First-principles data

Calculations on MoWSe2Te2 [P-6m2, #187] (biaxially strained by +2.4% in the (0001) plane) with DFT (LDA) yield an atomic volume of 22 Å3/atom.
As measured, unstrained Sb (R-3m) has a volume of 29.99 Å³/atom (78 K, diffraction). With DFT (PBE), we obtain for A7 antimony (biaxially strained by -1% in the (10-10) plane) an atomic volume of 31 Å3/atom.